DFT results

Within HSE06+D3, C2F4 in No. 14 (at 4 GPa) is found to have a volume per atom of 10.5 A^3/atom. Within GGA-PBEsol, fluorite-type PtIn2 is found to have a volume per atom of 21.6 A^3/atom. As measured, it has a volume of 21.48 Å³/atom (diffraction). PtPdNi4 in No. 216 was studied in HSE, where its volume per atom equals 12.4 A^3/atom. Within PET-OMAD-S (machine-learned potential), SrSc2Se4 in No. 227 is found to have a volume per atom of 28.1 A^3/atom. Within PET-MAD-S 1.6+D3(BJ) (machine-learned potential), bixbyite In2O3 (under biaxial strain of -1.5% in the (111) plane) is found to have a volume per atom of 12.8 A^3/atom. Experimentally, unstrained In2O3 (Ia-3) has a volume of 12.94 Å³/atom (diffraction). HfZr4Se10 in No. 164 was studied in r²SCAN+rVV10, where its volume per atom equals 25.5 A^3/atom. SnCSi in No. 44 (under biaxial strain of -1.2% in the (001) plane) was studied in HSE, where its volume per atom equals 16.8 A^3/atom. Within r²SCAN, AlN in No. 136 (at 3 GPa) is found to have a volume per atom of 10.6 A^3/atom. As measured, AlN (P63mc) at ambient pressure has a volume of 10.43 Å³/atom (diffraction). Within GGA-PBEsol, SbGaS3 in No. 161 is found to have a volume per atom of 21.6 A^3/atom. Sn2Ge3S2Se3 in No. 160 was studied in DFT-LDA (remark: doubtful: it relaxed to a cell whose proportions differ from the given one's by over 8%), where its volume per atom equals 22.1 A^3/atom. Within revPBE0, RuGa2 in No. 70 (at 1.5 GPa) is found to have a volume per atom of 14.0 A^3/atom. Within OFR2, Ru2NiGa in P4/mmm is found to have a volume per atom of 12.6 A^3/atom. HfInSn in No. 63 was studied in SevenNet-0 (machine-learned potential), where its volume per atom equals 22.7 A^3/atom. Within r²SCAN+D3(BJ)-ATM, β-MoGe2 in I4/mmm is found to have a volume per atom of 14.9 A^3/atom. In the lab, MoGe2 (Pnma) shows a volume of 15.65 Å³/atom (diffraction). HfAlC2 in P4/mmm was studied in HSE, where its volume per atom equals 11.4 A^3/atom. Within r²SCAN, TiTa2Pt in No. 40 is found to have a volume per atom of 16.7 A^3/atom. AlIn3Se4 in No. 221 was studied in GGA-PBEsol, where its volume per atom equals 23.4 A^3/atom. Within DFT-LDA, HfAgNiCu in No. 47 is found to have a volume per atom of 14.2 A^3/atom. Within PET-OMAD-S (machine-learned potential), Mg2Hg4Se3S3 in No. 1 is found to have a volume per atom of 26.0 A^3/atom. ZrTiTa10 in C2/m was studied in SevenNet-l3i5 (machine-learned potential), where its volume per atom equals 18.5 A^3/atom. Within r²SCAN+SOC, Sr3SbBr3 in No. 221 is found to have a volume per atom of 38.0 A^3/atom. Within HSE, ScPdAg4 in No. 216 is found to have a volume per atom of 18.4 A^3/atom. Nb2Pt3 in No. 139 was studied in r²SCAN, where its volume per atom equals 16.6 A^3/atom. Within GGA-PBEsol, W3NbMo2Ru3Ni3 in No. 2 is found to have a volume per atom of 13.8 A^3/atom. Within r²SCAN, L10 TiGa is found to have a volume per atom of 15.4 A^3/atom. Within r²SCAN, TiNb2Rh3 in No. 123 is found to have a volume per atom of 15.3 A^3/atom. AlB in No. 166 was studied in DFT-LDA, where its volume per atom equals 10.4 A^3/atom. ZrVI6 in No. 162 (at 4 GPa) was studied in PET-OMat-S+D3(BJ) (machine-learned potential) (remark: not the ground state), where its volume per atom equals 30.0 A^3/atom. Hf2GaSi3 in No. 166 was studied in GGA-PBEsol, where its volume per atom equals 15.4 A^3/atom. Li4CuPBrCl in No. 44 was studied in r²SCAN, where its volume per atom equals 21.1 A^3/atom. Within HSEsol+SOC, SrPtZnAl2 in No. 107 is found to have a volume per atom of 20.0 A^3/atom. Within vdW-DF2, RbKPdBr4 in Pmmm (at 3 GPa) is found to have a volume per atom of 31.6 A^3/atom.